Simulation summary

* monoclinic tin germanide (SnGe₃) (Cc, No. 9): GFN1-xTB (tight binding) V/N 23 Å³/atom
* trigonal titanium vanadium aluminum carbide (Ti₃VAl₂C₂) (P3m1, No. 156), Mn_{Ti} center (site 3 of 3), on 1 of 12 sublattice sites: PBEsol energy of substitution 1.3 eV
* trigonal Ti₂TaW₃ intermetallic (P3m1, No. 156), (112̄0) surface, 9.0-Å-thick slab: LDA workfunction 4.5 eV
* corundum O₃V₂(0001) surface (R3̄c, No. 167), 4.7-Å-thick slab: LDA computed bandgap energy 0.0 eV; vs observed: bulk O3V2 (C2/c): band gap = 0.6 eV (at an unstated temperature)
* monoclinic NbSSe₇W₃ (Pm, No. 6): r2SCAN+D3(BJ) computed bandgap energy 0.0 eV
* orthorhombic manganese nickel fluoride (MnNiF₄) (Cmmm, No. 65), Ga_{Ni} center, on 1 of 4 sublattice sites: r²SCAN total spin magnetic moment of the cell 15 μ_B, highest spin magnetic moment among all atomic sites 4.206 μ_B
* Pd, (001) film, about 14 Å thick: PBE workfunction 5.1 eV
* cubic Ti₂MoAl intermetallic (Fm3̄m, No. 225), (110) surface, 4.4-Å-thick slab: PBEsol avg. NN distance rNN 2.573 Å, slab thickness between the outermost nuclei 2.293 Å, min. internuclear distance 2.538 Å
* orthorhombic hafnium zirconium oxide (HfZr₃O₈) (Amm2, No. 38), Va_{O} (q = 0) center (site 4 of 6), supercell of 24 atoms: HSE06@PBE computed widest band gap in the vicinity of the Fermi level 3.849 eV, computed E_LUMO − E_HOMO 1.995 eV
* rhombohedral Bi₂GeSe₂Te₂ (R3m, No. 160), 2D sheet, 1 layer thick: rev-vdW-DF2 (remark: doubtful) EA 4.6 eV
* tin telluride (SnTe₅), 2D sheet: HSE06 computed bandgap energy 0.0 eV
* tetragonal magnesium lead oxide (MgPbO₂) (P4mm, No. 99), 2D sheet, thickness of 2 layers: LDA computed minimum vertical band gap 1.381 eV
* trigonal C₂SiTa (P3m1, No. 156), As_{C} center (next to 1 Si and 3 Ta), on 1 of 16 sublattice sites: LDA mean density of states in a window of roughly ±0.4 eV centred on EF 0.288 states/eV per atom
* hexagonal tungsten molybdenum nitride (WMo₂N₃) (P6̄m2, No. 187), (112̄0) surface, 5.7-Å-thick slab: PBE (remark: doubtful: it includes the strain energy of another functional's geometry) surface energy σ 1.8 J m-2
* CrB (Cmcm): PBEsol lattice parameter a 2.894 Å, unit-cell parameter b 7.773 Å, length of lattice vector c 2.894 Å, calculated density 6.407 g/cc, avg. NN distance rNN 1.953 Å, min. internuclear distance 1.767 Å; vs observed: a = 2.967, b = 7.853, c = 2.927 Å (polycrystal, X-ray diffraction, on the paper's own axes), density = 6.2 g/cm³ (single crystal)
* orthorhombic iron antimonide (FeSb₂) (Pnnm, No. 58), (010) surface, 16.1-Å-thick slab: PBE (remark: doubtful: it includes the strain energy of another functional's geometry) surface energy σ 1.0 J m-2
* β-Si3N4 (P63/m): HSE06@PBE computed bandgap energy 5.7 eV; vs observed: Si3N4 (amorphous): band gap = 5.0 eV (stoichiometric)
* CPV₂ MAX phase(112̄0) surface, 4.6-Å-thick slab: PET-OMat-S (machine-learned potential) surface energy σ 2.4 J m-2
* hexagonal tantalum niobium nitride (TaNbN₂) (P6̄m2, No. 187): PET-OMat-S (machine-learned potential) min. optical phonon freq. at Γ (imag. as negative) 170.3 1/cm
* orthorhombic silver gold oxide (AgAuO) (Cmme, No. 67), Ni_{Au} center, on 1 of 8 sublattice sites: B3LYP total spin magnetic moment of the cell 1 μ_B, highest spin magnetic moment among all atomic sites 0.929 μ_B
* tetragonal Ta₃Ga₂ intermetallic (P4/mbm, No. 127), (100) surface, 3.4-Å-thick slab: PBE (remark: doubtful: it includes the strain energy of another functional's geometry) surface energy σ 2.5 J m-2
* monoclinic magnesium cadmium oxide (Mg₅Cd₂O₇) (C2/m, No. 12): PBE+D3(BJ) computed widest band gap in the vicinity of the Fermi level 1.667 eV, computed E_LUMO − E_HOMO 1.667 eV
* monoclinic Sb₂Sc₂SeTe₅ (Cm, No. 8), 2D sheet, 1 layer thick: PBE+D3(BJ) avg. NN distance rNN 2.883 Å, out-of-plane distance between the outermost atoms 7.374 Å, lattice parameter a 3.899 Å, unit-cell parameter b 13.79 Å
* Pt2Ni3 (C2/m), (100) surface, 3.7 Å film: PBE magnetic moment per atom 0.7 Bohr magnetons per atom